First-principles data

InSbTe3 (P21/m) by GGA-PBEsol (remark: doubtful: the gap is so narrow that the bands may be crossed or inverted) -> calculated smallest direct gap 0.406 eV
YGeS (P4/nmm) by rev-vdW-DF2 -> DOS within ~0.2 eV of EF 0.338 states/eV per atom
α-titanium, under biaxial strain of +1.5% in the (10-10) plane, other dimensions fixed by HSE03 -> DOS within ~0.2 eV of EF 0.670 states/eV per atom, avg. Fermi velocity vF 3.716 10⁵ m/s
SnPbCaSrO6 (Pc) by HSE -> highest Gamma-point phonon wavenumber of the calculated cell 690.7 cm^-1, mixing enthalpy with respect to P21/c Sr2PbSnO6 and P21/c Ca2PbSnO6 7.033 meV per atom
Pd4Te7Se (P3m1) by PET-OMAD-S (machine-learned potential) -> average volume per atom 23 A^3/atom
SnSrNaK (F-43m) by r²SCAN -> average volume per atom 33 A^3/atom
AlIn3As2Sb2 (P3m1), +2% [0001] uniaxial strain by r²SCAN -> E_strained − E_unstrained 3.594 meV per atom, longitudinal stress in uniaxial tension (+) or compression (−) 1.910 GPa
SnPb3S4 (R-3m) by PET-OMAD-S (machine-learned potential) -> average volume per atom 25 A^3/atom
InYAl (P63/mmc) by MACE-MPA-0 (machine-learned potential) -> lowest optical phonon frequency at Γ (imaginary shown as negative) -29.13 cm^-1
InAgAuPd (I-4m2) by optPBE-vdW -> DOS within ~0.2 eV of EF 0.389 states/eV per atom, avg. Fermi velocity vF 9.381 10⁵ m/s
gold(I) sulfide (Pn-3m), pressurized to 2 GPa by GGA-PBEsol -> bulk modulus 92 GPa; vs measured: Au2S (cubic cuprite-type, Pn-3m) at ambient pressure: bulk modulus 16.4 GPa (powder, 300 K, diamond-anvil cell synchrotron XRD)
MgAu2Sr2O2Se2 (I4/mmm) by MACE-MPA-0+D3(BJ) (machine-learned potential) -> average volume per atom 18 A^3/atom
Cd3Mg2S5 (R3m) by GGA-PBEsol -> lowest optical phonon frequency at Γ (imaginary shown as negative) 30.15 cm^-1, average ε∞ 5.324, direction-averaged n(0) 2.307, refractive index difference ne − no -0.026
K2P2SO5 (Imm2) by GGA-PBEsol (remark: doubtful) -> harmonic mean of the directional hole effective masses 3.545 m_e
GeSiO4 (I-4) by PBE0 -> calculated smallest direct gap 7.595 eV
Sr3PbO4 (Amm2) by DFT-LDA -> calculated energy band gap 1.6 eV
hafnium disulfide (R-3m), pressurized to 1.5 GPa by GW (G₀W₀@r²SCAN) -> calculated energy band gap 1.9 eV; vs measured: HfS2 (P-3m1) at ambient pressure: band gap 1.9 eV
Al5Ga2P4Sb3 (R3m), +1.5% isotropic strain within the (11-20) plane by r²SCAN -> lowest optical phonon frequency at Γ (imaginary shown as negative) 36.65 cm^-1
CrHfC (P3m1) by rMS-RPBEl -> DOS within ~0.2 eV of EF 0.585 states/eV per atom, avg. Fermi velocity vF 2.619 10⁵ m/s, spin polarization around the Fermi energy -31.17 %, largest local magnetic moment (spin contribution) 1.968 μ_B
TiRhAl2 (P4/mmm) by PET-OMAD-S (machine-learned potential) -> bulk modulus 137 GPa
BeTe (F-43m), -1.5% uniaxial strain along [001] by GFN1-xTB (tight binding) -> E_strained − E_unstrained 1.599 meV per atom, longitudinal stress in uniaxial tension (+) or compression (−) -1.579 GPa
W2ZrS5Se (Cm), pressurized to 6 GPa by GFN1-xTB (tight binding) -> average volume per atom 17 A^3/atom
B4PN3 (Imm2) by rVV10 -> E_f -0.7 eV per atom
SnHfO4 (I-4m2) by r²SCAN -> cell parameter a 3.962 Å, c-axis lattice parameter 10.62 Å, D_calc 7.199 g/cm³, average nearest-neighbor distance 2.051 Å